Compound; Symmetry; Method; Result; measured
SnCdZn2O4; Pm, No. 6; MACE-MPA-0 (machine-learned potential); "shear modulus (Hill average) 12.34 GPa; Young's modulus (Hill average) 34.92 GPa; Poisson's ratio (Hill average) 0.415; longitudinal speed of sound in a polycrystal 3.751 km/s; transverse speed of sound in a polycrystal 1.431 km/s; elastic Debye temperature 197.4 K"; -
PdAu3; P-6m2, No. 187; EAM (force field); "shear modulus (Hill average) 32.27 GPa; Young's modulus (Hill average) 91.06 GPa; elastic constant C11 220.9 GPa; elastic constant C12 158.5 GPa; elastic constant C13 134.2 GPa; elastic constant C33 241.1 GPa"; -
Mg2ZrGeO6; R3, No. 146; SevenNet-0 (machine-learned potential); "shear modulus (Hill average) 69.93 GPa; Young's modulus (Hill average) 179.6 GPa; elastic constant C11 270.6 GPa; elastic constant C12 121.0 GPa; elastic constant C13 74.80 GPa; elastic constant C33 196.3 GPa"; -
B2 IrAl; -; DFT-r2SCAN; "shear modulus (Hill average) 110.7 GPa; Young's modulus (Hill average) 290.0 GPa; elastic constant C11 354.6 GPa; elastic constant C12 203.9 GPa; elastic constant C44 143.2 GPa; Poisson's ratio (Hill average) 0.310"; -
InAlO3; R3c, No. 161; DFT-PBE; "shear modulus (Hill average) 94.38 GPa; Young's modulus (Hill average) 238.4 GPa; elastic constant C11 351.5 GPa; elastic constant C12 142.9 GPa; elastic constant C13 81.37 GPa"; -
Nb3ReS8; R3m; GFN1-xTB (tight binding); "shear modulus (Hill average) 28.48 GPa; Young's modulus (Hill average) 75.02 GPa; elastic constant C11 132.6 GPa; elastic constant C12 39.63 GPa; elastic constant C13 27.15 GPa; elastic constant C33 163.7 GPa"; -
MgTiGeO5; Amm2, No. 38; rigid-ion Morse (force field); "shear modulus (Hill average) 81.06 GPa; Young's modulus (Hill average) 209.9 GPa; Poisson's ratio (Hill average) 0.295; longitudinal speed of sound in a polycrystal 8.178 km/s; transverse speed of sound in a polycrystal 4.410 km/s; elastic Debye temperature 655.1 K"; -
Mg2Cd3HgTe6; Cm; MACE-MPA-0 (machine-learned potential); "shear modulus (Hill average) 12.40 GPa; Young's modulus (Hill average) 33.09 GPa; Poisson's ratio (Hill average) 0.335; longitudinal speed of sound in a polycrystal 3.106 km/s; transverse speed of sound in a polycrystal 1.549 km/s; elastic Debye temperature 156.4 K"; -
double perovskite Cs2AgInF6; Fm-3m; PW91; "shear modulus (Hill average) 13.47 GPa; Young's modulus (Hill average) 36.38 GPa; elastic constant C11 59.37 GPa; elastic constant C12 31.29 GPa; elastic constant C44 13.10 GPa"; -
HfSiSe; P4/nmm; PBE+D3(BJ); "shear modulus (Hill average) 84.35 GPa; Young's modulus (Hill average) 205.4 GPa; elastic constant C11 238.5 GPa; elastic constant C12 76.64 GPa; elastic constant C13 85.38 GPa; elastic constant C33 146.0 GPa"; -
Hf4CN2; Cmme; PET-OMAD-S (machine-learned potential); "shear modulus (Hill average) 124.4 GPa; Young's modulus (Hill average) 311.9 GPa; Poisson's ratio (Hill average) 0.254; longitudinal speed of sound in a polycrystal 5.295 km/s; transverse speed of sound in a polycrystal 3.040 km/s; elastic Debye temperature 424.4 K"; -
omega-Ti; -; PET-OMAD-S (machine-learned potential); "shear modulus (Hill average) 51.66 GPa; Young's modulus (Hill average) 132.6 GPa; energy relative to the hcp structure -19.96 meV/atom; Poisson's ratio (Hill average) 0.283; longitudinal speed of sound in a polycrystal 5.946 km/s; transverse speed of sound in a polycrystal 3.270 km/s"; "shear modulus 60 GPa (polycrystal, resonant ultrasound), Young's modulus 152 GPa (polycrystal, resonant ultrasound); Ti (P63/mmc): Poisson's ratio 0.321 (isotropic), longitudinal speed of sound 5.99 km/s (298 K), transverse speed of sound 3182 m/s (293 K)"
Rb2PtH4; I4/mmm, No. 139; optB88-vdW; "shear modulus (Hill average) 7.87 GPa; Young's modulus (Hill average) 20.39 GPa; elastic constant C11 23.43 GPa; elastic constant C12 10.96 GPa; elastic constant C13 12.34 GPa"; -
LiCaBi; F-43m, No. 216; MACE-MPA-0 (machine-learned potential); "shear modulus (Hill average) 13.64 GPa; Young's modulus (Hill average) 35.54 GPa; elastic constant C11 48.64 GPa; elastic constant C12 20.69 GPa; elastic constant C44 13.43 GPa; Poisson's ratio (Hill average) 0.303"; -
Ba3HfSn2O9; Cmmm; SevenNet-l3i5 (machine-learned potential); "shear modulus (Hill average) 92.71 GPa; Young's modulus (Hill average) 229.6 GPa; Poisson's ratio (Hill average) 0.238; longitudinal speed of sound in a polycrystal 6.076 km/s; transverse speed of sound in a polycrystal 3.563 km/s; elastic Debye temperature 479.7 K"; -
SnZrSi2O8; I-4m2, No. 119; SevenNet-l3i5 (machine-learned potential); "shear modulus (Hill average) 85.69 GPa; Young's modulus (Hill average) 224.1 GPa; elastic constant C11 348.3 GPa; elastic constant C12 57.41 GPa; elastic constant C13 139.9 GPa; elastic constant C33 409.2 GPa"; -